First-principles data

PBE0@PBE run on AgBiSCl2 [Cmcm], (100) surface, 4.0 Å film finished: calculated direct gap E_g,dir = 3.933 eV
HSE06@PBE run on palladium selenite [P2_1/m], two-dimensional crystal, 2 ML finished: calculated direct gap E_g,dir = 2.812 eV
LAK run on silicon dioxide(100) slab [Pna2_1], 10.3-Å-thick slab finished: calculated direct gap E_g,dir = 2.654 eV [experiment: bulk SiO2 (P42/mnm): optical gap = 8.75 eV (single crystal, 290 K, optical absorption threshold)]
r²SCAN run on LaZnSbO(100) slab [P4/nmm], 6.3-Å-thick slab finished: calculated direct gap E_g,dir = 0.504 eV
PBE run on In2Al3P2As3 [R3m] finished: calculated direct gap E_g,dir = 0.749 eV
PBEsol+D3 run on zinc blende gallium(III) nitride(110) slab [F-43m], 7.9-Å-thick slab finished: calculated direct gap E_g,dir = 1.749 eV [experiment: bulk GaN (cubic, F-43m): band gap = 3.3 eV]
LAK run on Sb2SSeTe [R3m] finished: calculated direct gap E_g,dir = 0.752 eV
PBE0@PBE run on GeSi2N4(010) slab [P2_1/m], 6.0-Å-thick slab finished: calculated direct gap E_g,dir = 3.559 eV
HSE06@PBE run on Li2CaGeO4 [I-42m] finished: calculated direct gap E_g,dir = 6.189 eV
PBE0@PBE run on In2GaN3 [Cmc2_1] finished: calculated direct gap E_g,dir = 1.712 eV
HSE06@PBE run on HfSSe [P2/m], two-dimensional crystal, 2 ML finished: calculated direct gap E_g,dir = 1.587 eV
PBE run on Ti2NCl(11-20) slab [P-6m2], 4.5-Å-thick slab (remark: doubtful: the gap is so narrow that the bands may be crossed or inverted) finished: calculated direct gap E_g,dir = 0.133 eV
PBEsol run on SnSi7(010) slab [Cmm2], hydrogen-terminated film, 4.8 Å thick finished: calculated direct gap E_g,dir = 1.616 eV
revPBE run on CdZnSeTe(11-20) slab [P3m1], 6.4-Å-thick slab finished: calculated direct gap E_g,dir = 1.992 eV
PBE+D3(BJ) run on WMoSe4 [Cc], sheet, 2 layers finished: calculated direct gap E_g,dir = 1.339 eV [experiment: bulk WMoSe4 (alloy, P63/mmc): smallest direct gap = 1.6 eV (80 K, reflectance)]
HSE06 run on Sn3SiGeC3 [R3m] finished: calculated direct gap E_g,dir = 0.225 eV
revPBE+D3(BJ) run on GeAsSe [Pnna], two-dimensional crystal, 1-layer finished: calculated direct gap E_g,dir = 2.010 eV
HSE06@PBE run on CaSnF2I2 [P4mm] finished: calculated direct gap E_g,dir = 2.999 eV
PBEsol run on MgZnO2(11-20) slab [P3m1], 4.9-Å-thick slab finished: calculated direct gap E_g,dir = 2.151 eV [experiment: MgZnO2 (alloy, P63mc): band gap = 4.5 eV (film)]
PBE0 run on aluminium niobate [Pbcn] finished: calculated direct gap E_g,dir = 5.103 eV
HSE06@PBE run on corundum-type indium sesquioxide(0001) slab, 9.8-Å-thick slab finished: calculated direct gap E_g,dir = 2.720 eV [experiment: bulk In2O3 (cubic bixbyite, Ia-3): band gap = 2.7 eV (single crystal, photoemission)]
PBE0@PBE run on Al4P3As(010) slab [Cm], 5.9-Å-thick slab (remark: doubtful: the step to a band edge, which was taken from another method's bands, may not hold here) finished: calculated direct gap E_g,dir = 1.690 eV
HSE06@PBE run on Ga4AlAs5(100) slab [Imm2], 6.0-Å-thick slab finished: calculated direct gap E_g,dir = 1.144 eV [experiment: Al0.2Ga0.8As (alloy, F-43m): band gap = 1.7 eV (film, host layers of quantum well solar cell)]
HSE06@PBE run on wurtzite SiGe finished: calculated direct gap E_g,dir = 1.041 eV